Computed values

Q: What does PBEsol+DMFT give for tetragonal BCrO4 (#82)?
A: The largest long-lived d-shell local moment in the paramagnetic state is 0.976 μ_B, the largest instantaneous d-shell magnetic moment is 1.808 μ_B and the QP mass enhancement is 2.768.

Task: estimate the EAM (force field) result for B19 AuTi (#51) (external pressure of 7.5 GPa).
Answer: volume 17.0 Å3/atom
Experimentally, AuTi (Pm-3m) at ambient pressure has a volume of 17.23 Å³/atom (diffraction).